Computed values

Ti2MoWSi8 (C222) by GGA-PBE → volume per atom 13.9 Å³ per atom
orthorhombic lithium metasilicate (No. 36), under biaxial strain of -2.4% in the (001) plane by PET-MAD-S 1.6+D3(BJ) (machine-learned potential) → E_strain 6.664 meV/atom, average in-plane stress (σxx + σyy)/2 (tensile > 0) -4.839 GPa
CuAlO2 (P3m1) by GGA-PBE (remark: without LO-TO splitting) → ω_max(Γ) 785 cm^-1; vs lab value: CuAlO2 (delafossite, R-3m): highest zone-centre phonon 767 cm⁻¹ (powder, Raman spectroscopy)
MoSSe, nanosheet by HSEsol (remark: doubtful) → ionization energy 5.76 eV
hcp lead (No. 194) by GGA-PBE (remark: without LO-TO splitting) → ω_max(Γ) 62 cm^-1
monoclinic Zn₂ZrTiO₆ (No. 12), under biaxial strain of +1% in the (001) plane by PET-OMat-S (machine-learned potential) → volume per atom 13.0 Å³ per atom
hexagonal Co₂PAs (No. 187) by GGA-PBEsol → theoretical density 7.505 g/cc, ⟨dNN⟩ 2.310 Å, unit-cell edge length a 3.414 Å, unit-cell parameter c 4.904 Å, mean distance d_avg of the 6 nearest atoms from the As site 2.346 Å
orthorhombic Ge₄SSe₃ (No. 25) by rev-vdW-DF2 → volume per atom 22.5 Å³ per atom
B20 manganese monosilicide by GGA-PBEsol → ΔHf -0.57 eV per atom; vs lab value: formation enthalpy -58.8 kJ/mol (298 K)
tetragonal SnCdS₂ (No. 123) by MACE-MPA-0 (machine-learned potential) → volume per atom 22.9 Å³ per atom
tetragonal Sr₂TaSnO₆ (No. 123) by SevenNet-l3i5 (machine-learned potential) → volume per atom 14.0 Å³ per atom
orthorhombic PbHgS₂ (No. 38) by revPBE → near-Fermi-level density of states (DOS, window half-width ≈ 0.2 eV) 0.317 states/eV per atom, ⟨vF⟩ 3.757 10⁵ m/s
orthorhombic perovskite potassium niobate by r²SCAN → calculated Eg 2.38 eV
L10 CuNi, +3% axial strain along [100] at fixed cross-section by GGA-PBEsol → ⟨dNN⟩ 2.466 Å, smallest first-neighbour distance of copper 2.466 Å, longest center-to-vertex distance in the Cu coordination polyhedron 2.540 Å
orthorhombic Cr₃V₂Si₃ (No. 72) by GGA-PBE → net magnetic moment μ 0.00 Bohr magnetons per atom
perovskite barium zirconium sulfide by PET-OMAD-S (machine-learned potential) → bulk modulus 52 GPa